Ba3P3O10Cl [Pca21]
functional: PBE+D3
formation energy: -2.77 eV per atom

ReCl3 [R-3m]
functional: GGA-PBE
remark: it relaxed far from the starting structure
lattice constant a: 10.340 Å
lattice constant c: 24.731 Å
measured: a = 10.27, c = 20.37 Å

Pd3Pb [Pm-3m]
functional: GGA-PBEsol
formation energy: -0.30 eV per atom
measured: formation enthalpy -118 kJ/mol (give or take 0.032, by direct synthesis calorimetry)

ZnSe
functional: r²SCANh
remark: of the electrons alone, at long wavelengths
refractive index: 2.46
birefringence: 0.000
measured: refractive index 2.61 (at 600 nm)

CsCdAuS2 [Cmme]
functional: MS2
volume: 28.2 Å³ per atom
measured: volume 27.93 Å³/atom (diffraction)

cubic Laves phase GdPt2
functional: r²SCANh
magnetic moment: 2.38 μB per atom
measured: net moment 2.33 μB/atom (roughly, by magnetic measurements)

Ti2SnC MAX phase [P63/mmc]
functional: RPBE
isotropic shear modulus: 87.3 GPa
isotropic Young's modulus: 213 GPa
isotropic Poisson's ratio: 0.220
elastic constant C11: 247 GPa
elastic constant C12: 77.1 GPa
elastic constant C13: 62.9 GPa
measured: shear modulus 83.9 GPa, Young's modulus 207.4 GPa, Poisson's ratio 0.24

hcp CrH
functional: revPBE
lattice constant a: 2.685 Å
lattice constant c: 4.363 Å
measured: a = 2.727 Å (hcp)